dolomite (CaMg(CO₃)₂), pH: 7; a Pourbaix diagram (r2SCAN+rVV10, with tabulated energies of ions and oxides); aqueous decomposition free energy ΔG_pbx at 1.23 V and pH 7 0.07 eV atom⁻¹; dissolved plus gaseous atom fraction on an O- and H-free basis (pH = 7, E = 1.23 V) 100 %; Pilling–Bedworth ratio for the O-containing solids formed at pH 7 and 1.23 V 0.0
Td-TaIrTe₄; optB88-vdW; cell volume per atom 27.2 Å^3/atom
Rb2Ir3O8 (space group C2/m); DFT-r2SCAN; shear modulus G 27 GPa; Young modulus 72 GPa
Al7RuW12O48 (space group P1); DFT-HSE06; calculated minimum direct energy gap 2.19 eV